Computed values

tetragonal Ag3Sb (I4/mmm); r2SCAN+rVV10; volume 19.1 Å³ per atom [measured: Ag3Sb (Pmm2): volume = 18.69 Å³/atom (diffraction)]
monoclinic Sr3Au2O4 (P21/c); DFT (r2SCAN); volume 18.6 Å³ per atom